r²SCAN with the gap of HSE06, with independent particles run on SrHg3Ti4O12 [Im-3] finished: film's extinction coefficient k at 633 nm = 0.00, film's refractive index n at 633 nm = 2.63
r²SCAN+rVV10 run on Sr7LaSi16 [Cmmm] finished: bulk modulus = 57 GPa
DFT (r2SCAN) run on Cs2CrTe2 [Ibam] finished: formation energy = -0.93 eV per atom
DFT (r2SCAN) run on Li2Sc2MgTi2B12 [R3m] finished: net magnetic moment = 0.00 μB per atom
DFT (r2SCAN) run on TlScSe2 [R-3m] finished: density = 6.47 g/cm³, energy above competing phases = -37 meV/atom, cohesive energy = 4.25 eV/atom
DFT (r2SCAN) run on Al8Ti3N12 [P31m] finished: formation energy = -1.52 eV per atom
r²SCAN+rVV10 run on WAs2Te2 [R3m] finished: theoretical band gap = 0.73 eV
HSE06+D3 run on ZnCl2 [Pna21] finished: volume = 24.3 Å³ per atom [measured: ZnCl2 (P21/c): volume = 25.10 Å³/atom (diffraction)]
DFT (r2SCAN) run on ErCoGa [Pnma] finished: ratio of the second-greatest to the greatest of the three principal plasma energies = 0.81, share of sunlight that a flat surface absorbs = 45 %, transmittance of daylight through a film 10 nm thick = 26 %, plasmonic quality −ε1/ε2 at 300 nm = 0.03, reflectance at 300 nm = 43 %, contrast of the reflectance between polarisations at 300 nm = 7 points
r²SCAN's bands fitted to HSE06's (with spin-orbit coupling) run on ThSnNSeI [Pmmn], temperature: 600, bands: hse06, carriers: holes, doping: 19 finished: band gap of the bands used, in HSE06 with spin-orbit coupling = 1.23 eV
DFT (r2SCAN) run on LaSmZr2O7 [Imma] finished: formation energy = -3.79 eV per atom
DD-r²SCANH with spin-orbit coupling run on Rb2SnCl2F2 [Pnma] finished: excess of the least direct gap over the band gap by DD-r2SCANH = 0.09 eV
DFT (r2SCAN) run on IrSiSe [P2_1/c] finished: density = 9.55 g/cm³, energy above competing phases = -30 meV/atom, cohesive energy = 5.42 eV/atom
DFT (r2SCAN) run on Tl2PbScIn3S8 [C2/m] finished: volume = 24.5 Å³ per atom
MPB, on r²SCAN with the gap of HSE06 run on Hf3Zr4SiO16 [P-42m] finished: shortest wavelength at which a waveguide's dispersion is anomalous = 506 nm
DFT (r2SCAN) run on Sc3Ga4O10 [R-3m] finished: density = 4.85 g/cm³, energy above competing phases = 106 meV/atom, cohesive energy = 5.78 eV/atom, states at Fermi level = 0.13 per eV per atom